With r2SCAN+rVV10, we obtain for K3AlF6 (Fm-3m) a net magnetic moment of 0.00 μB per atom.

Calculations on the (100) surface of cadmium chromium sulfide thiospinel with r2SCAN (remark: may be polar) yield a surface energy of 0.93 J/m².

With r2SCAN+rVV10, we obtain for Co2 Fr2 K4 O5 (P42/mnm) a density of 4.95 g/cm³.

With r2SCAN+U, we obtain for BaCrF5 (P212121) a largest atomic moment of 2.38 μB, a magnetisation of 0.00 T and a lead of parallel spins over the best other order of -1 meV per magnetic atom.

Calculations on Bi2 Li1 O6 Sr2 (P21) with r2SCAN yield a net magnetic moment of 0.00 μB per atom.

With evGW0 from r2SCAN, we obtain for K2ZnSiTe4 (I-42m) a least direct gap by evGW0 of 2.56 eV.

With r2SCAN, we obtain for the (11-22) surface of Cr1 N3 Sr3 (P63/m) (no spin) a surface energy of 0.87 J/m².

Calculations on titanium monoxide (P-62m) with r2SCAN yield a volume of 10.3 Å³ per atom. In experiments on TiO (Fm-3m), the volume is 9.89 Å³/atom (diffraction).

With r2SCAN+DMFT at 600 K with a fixed double counting, we obtain for Ge2 Ni6 Y3 (Im-3m) (double counting: fixed, bands: r2scan, kelvin: 600) a magnetic ions' share of the states at the poorer edge of the gap by DMFT, taken as 0 if there is no gap or a wide band sets it of 0.00 %.

Calculations on ErAsTe (Pnma) with HSE06 (remark: 4f levels left out) yield a calculated least direct gap of 0.69 eV and a calculated band gap with spin-orbit coupling of 0.57 eV.

Calculations on Hf1 P1 Ti1 (Pnma) with r2SCAN yield a density of 8.87 g/cm³, an energy above competing phases of -83 meV/atom, a cohesive energy of 6.02 eV/atom and a states at Fermi level of 0.72 per eV per atom.

With the RPA on the volume (on r2SCAN's orbitals), we obtain for Fe7 Ni5 (Cmmm) a volume by the RPA of 11.76 Å³ per atom.

Calculations on Co2 Ge1 Sc6 (Immm) with r2SCAN yield a shear modulus of 44 GPa and a Young's modulus of 111 GPa.

With r2SCAN, we obtain for Cu3 H1 Rh1 (Imma) a calculated band gap of 0.00 eV.

With r2SCAN, we obtain for the (401) surface of Sc2 Zr1 (C2/m) a surface energy of 1.38 J/m².

Calculations on sodium rhodanide (Pnma) with r2SCAN yield an electronic permittivity by r2SCAN of 2.66.

With r2SCANh, we obtain for K1 Na3 O5 W1 (C2/m) a formation energy of -2.15 eV per atom.

With r2SCAN+DMFT at 600 K with a fixed double counting, paramagnetic, we obtain for Hf1 Mn1 Mo1 (Imma) (double counting: fixed, kelvin: 600) a paramagnet's gap by DMFT of 0.0 eV.

Calculations on the (112) surface of Ni1 Ru6 Ta5 (Immm) (no spin) with r2SCAN yield a work function of 4.36 eV.

Calculations on Cd9 Rh4 Tb11 (Cmmm) with r2SCAN yield a density of 9.22 g/cm³, an energy above competing phases of -32 meV/atom and a states at Fermi level of 0.65 per eV per atom.

Calculations on ε1-copper germanide (Pmmn) with the RPA on formation and cohesion (on r2SCAN's orbitals) yield a formation energy by the RPA of -0.02 eV per atom and a cohesive energy by the RPA of 3.43 eV per atom.

Calculations on C3 Cr2 Nb2 (C2/m) with PBEsol yield a bulk modulus of 256 GPa.

Calculations on AgIn3Sb2Te2 (P-4m2) with derived from r2SCAN and from the RPA on the volume (on r2SCAN's orbitals) yield a shrinkage by the RPA of 2.5 %.

Calculations on lithium metasilicate (Cmc21) with derived from diffusion Monte Carlo on cohesion (with LDA's fixed nodes) and from the RPA on formation and cohesion (on r2SCAN's orbitals) yield a shortfall of the RPA's cohesive energy of 0.28 eV per atom.

With r2SCAN, we obtain for rock-salt yttrium monophosphide (Fm-3m) a calculated band gap of 0.00 eV. In the lab, it shows a band gap of 1.0 eV.

With r2SCAN+rVV10, we obtain for ordered Hg0.5Cd0.25Zn0.25S (I-42m) a shear modulus of 18 GPa and a Young's modulus of 48 GPa.

Calculations on CaAl2Se2S2 (Cccm) with the RPA on formation and cohesion (on r2SCAN's orbitals) yield a cohesive energy by the RPA of 4.16 eV per atom and a formation energy by the RPA of -1.56 eV per atom.

Calculations on Pd4 Sc3 Sn1 (Im-3m) with the RPA on formation and cohesion (on r2SCAN's orbitals) (remark: from white Sn) yield a formation energy by the RPA of -0.83 eV per atom.

With r2SCAN+rVV10, we obtain for P2 Se6 Sn1 (R3) a formation energy of -0.23 eV per atom.

With r2SCAN, we obtain for LiMnGe (F-43m) a bulk modulus of 55 GPa.

With r2SCAN, we obtain for Ga4 Ni1 Ru3 (Pmmm) a bulk modulus of 211 GPa.

Calculations on CrB-type manganese monoboride with r2SCAN yield a volume of 8.3 Å³ per atom. As measured, MnB (Pnma) has a volume of 8.59 Å³/atom (300 K, diffraction).